We ran LAK on Mo5Ge3 (P63/mcm) and found that its net magnetization is 0.3 μB/atom.
When hcp zinc metal (P6₃/mmc, hexagonal) is calculated with PBE+D3 (remark: the same as without the splitting, since it has no polar mode), the highest Γ phonon frequency (with NAC) is 171 cm⁻¹.
When delta-Er2S3 (P21/m) is calculated with GGA-PBE (remark: 4f levels left out), the theoretical E_g (direct) is 1.46 eV. In experiments on it, the band gap is 2.58 eV (monoclinic, single crystal).
When OsGe₂ (osmium digermanide) (C2/m, monoclinic) is calculated with AM05, the enthalpy of formation is -0.1 eV atom⁻¹.
We ran GGA-PBE on cubic barium metastannate (Pm-3m, cubic) and found that its enthalpy of formation is -2.2 eV atom⁻¹.
We ran revPBE on TlAsSe₂ (P2₁/c, monoclinic) (remark: it relaxed far from the starting structure) and found that its theoretical energy band gap is 1.5 eV.
We ran r2SCAN-L on B2 RuGa (Pm-3m) and found that its m_spin(Ru) is 0.00 Bohr magnetons.
We ran r2SCAN meta-GGA on wurtzite zinc monosulfide (P6₃mc, hexagonal) and found that its atomic volume is 20 Å^3/atom. Experimentally, ZnS (P63mc) has a volume of 19.81 Å³/atom (diffraction).